cubic Ca2ScBiO6 (Fm-3m, cubic) by LDA → formation energy per atom -2.63 eV/atom
tetragonal NaScSn2O6 (P4/mmm, tetragonal) by PBEsol → electron effective mass 0.24 m_0
rhombohedral MgVBr6 (R-3, rhombohedral), +3% equibiaxial strain in (0001), other strain components zero by r²SCAN → net magnetization 0.12 Bohr magnetons per atom
trigonal Ga7AlS8 (P3m1, trigonal), (0001) biaxial strain, ε = -1% by r2SCAN0 → calculated energy band gap 3.23 eV
monoclinic CuPbSiP3 (Cm, monoclinic), using the CuGeSiP3 cell parameters by WC → electronic DOS in a window of about ±0.4 eV centered on the Fermi energy 0.235 states/eV per atom
tetragonal Mn3FePt4 (P4/mmm, tetragonal) by TASK (remark: not the ground state) → net magnetization 2.18 Bohr magnetons per atom
triclinic C14H12N2O4 (P-1, triclinic), external pressure of 1.5 GPa by rVV10 → frequency of the lowest Γ-point optical mode (negative values denote imaginary frequencies) 65.10 cm-1
rhombohedral FeTlO3 (R-3, rhombohedral) by AK13 → max. atomic spin moment ms 2.418 μB
rhombohedral MgPbMn2Te4 (R3m, rhombohedral) by LDA (remark: not the ground state) → calculated energy band gap 0.19 eV
inverse Heusler Fe2CoGe by WC → electronic DOS in a window of about ±0.2 eV centered on the Fermi energy 0.464 states/eV per atom, average Fermi velocity 3.863 10⁵ m/s, spin polarization near EF 33.21 %, max. atomic spin moment ms 2.647 μB
tetragonal Pt3Ni3GeSi2 (I-4m2, tetragonal), external pressure of 2 GPa by PBEsol → electronic DOS in a window of about ±0.2 eV centered on the Fermi energy 0.322 states/eV per atom
C18H12Br4 (P-1), at 8 GPa by rev-vdW-DF2 → atomic volume 9.5 A^3/atom
monoclinic C4Se6 (P21/c, monoclinic), external pressure of 2 GPa by rVV10 → unit-cell parameter a 6.015 angstrom, lattice parameter b 6.736 angstrom, c 10.46 angstrom, crystallographic density Dx 4.260 g/cm^3, average nearest-neighbour interatomic distance 1.760 angstrom, shortest bond length from C to its first coordination sphere 1.357 angstrom
rhombohedral La3AlO6 (R-3, rhombohedral), external pressure of 9 GPa by mBJ → harmonic mean of the directional hole effective masses 1.443 m_0
seifertite (SiO2) (Pbcn, orthorhombic) by HSE06 → Debye temperature from elastic constants 1236 K; vs experimental value: SiO2 (amorphous): Debye temperature 495 K (from elastic constants, low-temperature limit)
CaAsO3 (R-3) by HSE06 → electron effective mass 0.39 m_0
ε-TaN (P-62m, hexagonal), [1-100] axis strained by +3%, remaining dimensions unchanged by TM (remark: doubtful: the average over energy may be far from the value at the Fermi level itself, and can even change the other way) → electronic DOS in a window of about ±0.2 eV centered on the Fermi energy 0.101 states/eV per atom
orthorhombic La4AsPTe2 (Pmm2, orthorhombic) by EV93 → electronic DOS in a window of about ±0.2 eV centered on the Fermi energy 0.409 states/eV per atom
tetragonal Nd2CuO4 (I4/mmm, tetragonal), external pressure of 6 GPa by PET-OMat-S (machine-learned potential) → atomic volume 13.3 A^3/atom; vs experimental value: Nd2CuO4 (I4/mmm) at ambient pressure: volume 13.45 Å³/atom (20 K, diffraction)
orthorhombic In3S4 (Cmmm, orthorhombic), [010] axis strained by -3%, remaining dimensions unchanged by HSE06 → calculated energy band gap 0.00 eV
AgAu2Sn (Cmc21) by r²SCAN → calculated energy band gap 0.00 eV
hexagonal YSeF (P63/mmc, hexagonal) by PBEsol → electron effective mass 0.56 m_0
monoclinic CrCl2 (P21, monoclinic) by MS0 → net magnetization 0.00 Bohr magnetons per atom
trigonal MoRuIrO6 (P3m1, trigonal), (0001) biaxial strain, ε = -1.2% by PBEsol → atomic volume 9.4 A^3/atom